Calculated properties

Crystal, Symmetry, Case, Method, Remark, Result, measured
monoclinic Cs2Ag2SiGeO6, C2, -, DFT (PBEsol), -, hole mass (harmonic mean over directions) 1.149 m_e, -
orthorhombic W3ReO12, Amm2, -, LAK, -, density of states within about 0.4 eV of the Fermi level 0.146 states/eV per atom, -
monoclinic Li5Fe2Ni5O12, C2, -, PBE+U, -, lattice constant a 5.033 Å; lattice constant b 8.884 Å; lattice constant c 9.757 Å; β of the conventional cell 100.8 °, -
tetragonal TiZr3O8, I4/mmm, at 6 GPa, DFT (r2SCAN), -, volume 10.3 Å³/atom, -
orthorhombic Sn8STe7, Pmmm, -, PET-OMAD-S (machine-learned potential), -, volume 30.1 Å³/atom, -
HgZnO2, Cmmm, +3.6% uniaxial strain along [100], MACE-MPA-0 (machine-learned potential), -, volume 16.2 Å³/atom, -
monoclinic GaAl2BN4, Pm, -, hybrid DFT (HSE06), -, computed band gap 4.52 eV, -
trigonal CdZn2S3, P3m1, +3% uniaxial strain along [11-20], HSE06@PBE, -, computed band gap 2.30 eV, -
orthorhombic Ga2SiO5, Pnnm, +0.5% biaxial strain in the (010) plane, DFT (PBE), -, mean electron effective mass 0.35 m_e, -
tetragonal Cd5Ge3H, I4/mcm, -, DFT (r2SCAN), -, density of states within about 0.4 eV of the Fermi level 0.308 states/eV per atom, -
tetragonal CuBiOTe, P4/nmm, -, MS2, doubtful, density of states within about 0.2 eV of the Fermi level 0.075 states/eV per atom, -
trigonal InAl2As3, P3m1, +2.4% uniaxial strain along [0001], DFT (PBEsol), without LO-TO splitting, highest zone-center phonon frequency 352 cm-1, -
beta-BiI, -, +3% biaxial strain in the (001) plane, hybrid DFT (HSE06), -, computed band gap 0.83 eV, "BiI (C2/m): band gap = 0.12 eV (at 316 K, by angle-resolved photoemission, on a single crystal)"
Pt3Ni4, Cm, spins ferromagnetic, DFT (PBE), -, lattice constant a 8.356 Å; lattice constant b 3.752 Å; lattice constant c 5.913 Å; density 14.85 g/cm³; mean distance to the nearest neighbour 2.569 Å; β of the conventional cell 98.21 °, -
monoclinic IrPtNi2Si4, Pm, -0.5% uniaxial strain along [001], MACE-MPA-0 (machine-learned potential), -, "energy relative to the unstrained cell 0.146 meV/atom; uniaxial stress, positive in tension -0.673 GPa", -
MgS, F-43m, "+1.5% uniaxial strain along [111], other dimensions held", PBE+D3(BJ), doubtful: the differences between the cells may be largely numerical noise or rounding, lowest optical phonon at the zone centre (negative if imaginary) 337.4 cm⁻¹, -
tetragonal La2Pd3IrPb4, P4mm, -, PET-MAD-S 1.6 (machine-learned potential), without LO-TO splitting, highest zone-center phonon frequency 177 cm-1, -
rhombohedral CuAlTi2O6, R3, -, MACE-MPA-0+D3(BJ) (machine-learned potential), -, shear modulus (Hill average) 78.74 GPa; Young's modulus (Hill average) 209.0 GPa; elastic constant C11 350.0 GPa; elastic constant C12 189.2 GPa; elastic constant C13 118.6 GPa; elastic constant C33 286.8 GPa, -
BiSbSeTe2, -, "atomically thin sheet, +1.5% uniaxial strain in its plane, at right angles to a shortest lattice vector", DFT (PBEsol), -, "energy relative to the unstrained cell 1.181 meV/atom; uniaxial stress, positive in tension 0.909 N/m", -
monoclinic CoGe, -, +1.5% biaxial strain in the (001) plane, DFT (PBE), -, lattice constant a 11.91 Å; lattice constant b 3.818 Å; lattice constant c 4.890 Å; density 7.973 g/cm³; mean distance to the nearest neighbour 2.413 Å; shortest distance from Ge to its first shell of neighbours 2.401 Å, "CoGe (C2/m): a = 11.65, b = 3.807, c = 4.945 Å (on the paper's own axes); unstrained CoGe (Ni3Sn4 type, C2/m): density = 8.24 g/cm³ (pycnometric)"
Ta3NbC4, I4/mmm, -1.5% uniaxial strain along [100], optB88-vdW, -, computed band gap 0.00 eV, -
orthorhombic InCrO3, Pna21, "+2.4% biaxial strain in the (100) plane, other dimensions held", PW91, -, hole mass (harmonic mean over directions) 2.433 m_e; largest spin moment on one atom 2.813 μB, "InCrO3 (Pnma): ordered moment = 2.5 μB (for Cr, at 1.5 K, by neutron diffraction, on a polycrystal)"
Ga5AlN5P, P3m1, +4.5% biaxial strain in the (0001) plane, DFT (PBE), -, strain normal to the (0001) plane -2.143 %, -
monoclinic Ga2Al4PAs5, Cm, -, GFN1-xTB (tight binding), -, lowest optical phonon at the zone centre (negative if imaginary) 47.24 cm⁻¹, -